W₃MoS₅Se₃ (P3m1), +0.8% uniaxial strain parallel to [112̄0]; CHGNet 0.3.0+D3(BJ) (machine-learned potential) (remark: without LO-TO splitting); maximum zone-center phonon frequency (no LO-TO splitting) 395 cm⁻¹
Zr3PdZn2 (P4/mmm); DFT (LDA); E_form -0.4 eV atom⁻¹
Y₂C₃N₆ (C2/m), +2.4% (001) biaxial strain; N12; computed E_g 2.6 eV
HfNbSe₂Te₂ (P3̄m1); DFT-HSE06; DOS within ~0.2 eV of E_F 0.391 states/eV per atom
sulfur(IV) oxide (Aea2); rVV10; E_form -1.2 eV atom⁻¹
4H-germanium, -2.4% uniaxial strain parallel to [112̄0]; DFT-r2SCAN (remark: without LO-TO splitting); maximum zone-center phonon frequency (no LO-TO splitting) 304 cm⁻¹ [observed: unstrained Ge (diamond type, Fd-3m): highest zone-centre phonon 301 cm⁻¹ (Raman scattering)]
Co2Mn3O8 (P63mc); DFT (LDA) (remark: not the ground state); magnetic moment per atom 0.8 Bohr magnetons per atom
TaAlRu₃ (Cmcm); DFT-r2SCAN; E_form -0.5 eV atom⁻¹
Mg₂Zn₃CdS₂Se₄ (P1), -3% (100) biaxial strain; DFT-r2SCAN; V/N 23 Å3/atom
hafnium(IV) sulfide (Pbca); DFT-PBEsol (remark: without LO-TO splitting); maximum zone-center phonon frequency (no LO-TO splitting) 392 cm⁻¹ [observed: HfS2 (P-3m1): highest zone-centre phonon 336 cm⁻¹ (single crystal, Raman scattering)]
Rb2TlI3 (Immm); evGW0@r2SCAN; computed smallest valence-to-conduction band gap at the same k-point 5.699 eV
Cs₂SrZn₂Se₃S (Cm); DFT-r2SCAN; V/N 31 Å3/atom
2H-WTe2 (P63/mmc); rVV10 (remark: doubtful: two programs disagree under rVV10); κ_ph ∥ c at room temperature 2.479 W/m-K
MgCd₂Te₃ (Pm); MACE-MPA-0 (machine-learned potential); E_form -0.6 eV atom⁻¹
scandium orthoaluminate (P2₁/m); DFT-HSE06; unit cell dimension a 5.155 Å; cell length b 3.234 Å; lattice parameter c 7.428 Å; density 3.371 g cm⁻³; ⟨d_NN⟩ 1.846 Å; cell angle beta (conventional cell) 107.4 degrees [observed: ScAlO3 (perovskite, Pnma): density 4.28 g/cm³]
ScYPtGa (Amm2); r2SCAN+SOC; V/N 21 Å3/atom
LiYS2 (I41/amd); DFT-PBEsol; low-frequency dielectric constant 20
Cd₄ZnSSe₄ (R3m); SCAN+rVV10; effective mass of electrons 0.10 m0
Sn₆SiC (P3m1), -0.75% (0001) biaxial strain; DFT-r2SCAN; DOS within ~0.2 eV of E_F 0.247 states/eV per atom; total energy per atom referenced to zero strain 1.133 meV atom⁻¹; mean in-plane normal stress in the tension-positive convention -0.816 GPa
W₃Mn (Cmmm); HSE03 (remark: doubtful); V/N 16 Å3/atom
Ca₄Cu₃AuGa₂ (Cm); DFT-r2SCAN; V/N 21 Å3/atom
Ru3RhSn8 (P422), +1% biaxial strain in the (100) plane; HSEsol+SOC; computed E_g 0.0 eV
α-Ti (P63/mmc), +2.4% biaxial strain in the (10-10) plane, other dimensions held; EAM (force field); total energy per atom referenced to zero strain 15.22 meV atom⁻¹; mean in-plane normal stress in the tension-positive convention 5.412 GPa
K3H3Br2ClI3 (P1); DFT-r2SCAN; max. Γ phonon freq. (computed cell) 2112 cm⁻¹; energy of mixing ΔE_mix (reference states: KHClI and KHBrI, both in space group Pm) 0.069 meV atom⁻¹